Calculated properties

| crystal | symmetry | case | theory | remark | result | observed |
|---|---|---|---|---|---|---|
| C6Al2Cl10N2S4 | P-1 | at 0.5 GPa | rVV10 | doubtful | mean electron mass 1.74 electron masses | - |
| monoclinic MgMoSe4 | P2/c, no. 13 | - | PET-MAD-S 1.6 (machine-learned potential) | without LO-TO splitting | top optical phonon 283 cm⁻¹ | - |
| LaInGa | P63/mmc | - | PET-OMAD-S (machine-learned potential) | - | elastic constant C44 41.53 GPa; Poisson's ratio (Hill average) 0.284; longitudinal speed of sound in a polycrystal 3.560 km/s; transverse speed of sound in a polycrystal 1.954 km/s; elastic Debye temperature 221.7 K | - |
| cubic BaSiO3 | Pm-3m, no. 221 | at the lattice parameters of SrSiO3 | HSE | - | mean electron mass 0.32 electron masses | - |
| M-Nb2O5 | - | - | r²SCAN | - | volume 14 Å³ per atom | volume = 14.29 Å³/atom (diffraction) |
| tetragonal PdZnIn4 | P4/mmm, no. 123 | - | GGA-PBEsol | - | bulk modulus 65 GPa | - |
| monoclinic TiVS3Se | Pm, no. 6 | - | rVV10 | without LO-TO splitting | top optical phonon 353 cm⁻¹ | - |
| Hf4ZrSnN8 | Amm2 | - | GGA-PBEsol | - | volume 12 Å³ per atom | - |
| monoclinic RbLiTeBr4Cl2 | C2, no. 5 | - | MACE-MPA-0+D3(BJ) (machine-learned potential) | - | energy of formation -1.3 eV per atom | - |
| tetragonal Sc2IrRuCo4C2 | I4/mmm, no. 139 | - | PET-OMat-S (machine-learned potential) | without LO-TO splitting | top optical phonon 791 cm⁻¹ | - |
| monoclinic Bi2S3 | P2_1/c, no. 14 | - | rev-vdW-DF2 | doubtful: it relaxed to a cell whose proportions differ from the given one's by over 8% | mean electron mass 0.15 electron masses | Bi2S3 (Pnma): electron mass = 0.76 m_e (polycrystal, 3.4e+19 carriers per cm³, 295 K) |
| tetragonal NaAlSiTe4 | I-4, no. 82 | - | GGA-PBEsol | - | lowest optical phonon at the zone centre (negative if imaginary) 33.13 cm⁻¹ | - |
| orthorhombic Nb2WMo4 | Fmm2, no. 42 | under uniaxial strain of +3.6% in the [010] direction | GGA-PBEsol | - | volume 16 Å³ per atom | - |
| C12H8N2Te4 | P-1 | -1% biaxial strain in the (001) plane | MS0 | - | calculated band gap 0.0 eV | - |
| tetragonal LuVNO | P4/mmm, no. 123 | - | LDA (VWN) | - | net moment 0.0 μB per atom | - |
| monoclinic BaTiS4 | C2/c, no. 15 | biaxially strained by +1% in the (100) plane | WC | - | mean electron mass 2.70 electron masses | - |